crystal, symmetry, theory, shear modulus μ [GPa], modulus of elasticity in tension [GPa], measured
CoAl3O6, P2, r2SCAN, 166, 411, -
hexagonal Mg2PtIn, #194, r2SCAN, 35, 92, -
monoclinic EuBi17Sb6Se35Br, #6, r2SCAN+rVV10, 10, 27, -
orthorhombic W8MnAl, #65, r2SCAN, 129, 333, -
rhombohedral NiPd4Pt8Al, #166, r2SCAN, 67, 184, -
rhombohedral KYCdSeS2, #160, r2SCAN+rVV10, 21, 54, -
monoclinic Sr7Si21N32, #8, r2SCAN, 103, 256, -
KY4Ge5, Cmcm, PBEsol, 36, 86, -
hexagonal ordered AlAs0.25P0.75, #186, r2SCAN, 48, 122, -
YCu6Ga6, Immm, r2SCAN, 72, 179, -
monoclinic In3Se4S, #8, r2SCAN+rVV10, 13, 33, -
Cu2O, C2/m, r2SCAN+U+rVV10, 5, 14, "Cu2O (Pn-3m): shear modulus 10.3 GPa (single crystal, ultrasonic); Cu2O (cuprite, Pn-3m): Young's modulus 30.12 GPa"
hexagonal osmium trichloride (OsCl3), #193, r2SCAN+rVV10, 11, 29, -
AlTi3O8, C2/m, r2SCAN+U, 63, 170, -
Zn2PdO4, P4122, r2SCAN, 60, 163, -
monoclinic ordered CuGa0.5Al0.5SeS, #5, r2SCAN+rVV10, 35, 91, -
KAgZrSeS2, P21/m, r2SCAN, 19, 48, -
Li2PdBr4, Cmce, r2SCAN+rVV10, 16, 38, -
cubic K2Ge2O3, #199, r2SCAN, 21, 52, -
tetragonal CoPt4, #139, r2SCAN, 83, 224, -
tetragonal ordered In0.5Ga0.25Al0.25As, #82, r2SCAN, 37, 93, -
double perovskite lanthanum magnesium titanate, -, r2SCAN, 90.9, 229, -
trigonal NiIrPt, #164, LDA, 133, 350, -
monoclinic MoB2O6, #13, r2SCAN, 27, 65, -
rhombohedral In2Ti2Ta2N3, #166, r2SCAN, 102, 259, -
Ba2LaCu2Si2, R-3m, r2SCAN+rVV10, 10, 28, -
rhombohedral CdNiPt3O8, #166, r2SCAN+U, 55, 142, -
AgTe, P-421m, r2SCAN+D4, 11, 30, -
tetragonal CaMgB4C4, #125, r2SCAN+rVV10, 79, 201, -
cubic CeGd3O6, #206, r2SCAN, 55, 145, -
Dy3ThRu3, R3m, r2SCAN, 41, 110, -
hexagonal dicalcium germanide (Ca2Ge), #189, r2SCAN, 27, 66, -